Simulation summary

crystal	symmetry	system	measured	functional	magnetization M [μB per atom]
K2NiO2	I4/mmm	-	-	HSE06	0.40
hexagonal CoCsF3	P63/mmc	-	-	r2SCAN+SOC	0.60
orthorhombic GdNi4Si	Cmmm	-	saturation moment per atom = 1.2 μB (powder, 5 K, magnetisation in 50 kOe)	r2SCAN	1.18
monoclinic Mn2S8Zr3	C2/m	-	-	PBEsol	0.72
Ir5Rh4Co	P4/mmm	(110) surface, 7.6 Å film	-	r2SCAN	0.42
tetragonal CoSc3Zn2(110)	P4/mmm	d_slab = 4.5 Å	-	HISS	0.01
tetragonal CoNiP2Sr	I-4m2	-	-	PBEsol	0.06
orthorhombic Co5Ni2Rh(100)	Pmmn	d_slab = 10.1 Å	-	r2SCAN	1.47